{"formula": "YGa2", "sg": "P6/mmm", "case": "+3% uniaxial strain along [0001], other dimensions held", "experiment": "unstrained YGa2 (C32, P6/mmm): band gap = 0 eV (a metal, no gap)", "xc": "r2SCAN", "computed band gap [eV]": 0.0}
{"formula": "Zr2N2O", "sg": "P1", "xc": "PBE", "volume [Å³ per atom]": 13}
{"formula": "V4C", "sg": "Pm-3m", "xc": "LDA", "computed band gap [eV]": 0.0}
{"formula": "PtCo", "sg": "Pm-3m", "experiment": "PtCo (P4/mmm): volume = 13.34 Å³/atom (diffraction)", "xc": "PW91", "volume [Å³ per atom]": 14}
{"formula": "MoWSe4", "case": "two-dimensional crystal", "xc": "HSEsol", "computed band gap [eV]": 2.1}
{"formula": "anatase-type zirconium oxide", "experiment": "ZrO2 (phase not stated): band gap = 5.8 eV (indirect)", "xc": "HSE03", "computed band gap [eV]": 5.3}
{"formula": "AlSc2Mg", "sg": "Fm-3m", "xc": "r2SCAN", "lowest optical phonon at the zone centre (negative if imaginary) [cm⁻¹]": 217.6}
{"formula": "AlTaN2", "sg": "P-3m1", "xc": "LDA", "density of states within about 0.2 eV of the Fermi level [states/eV per atom]": 0.225, "mean Fermi velocity [10⁵ m/s]": 5.133}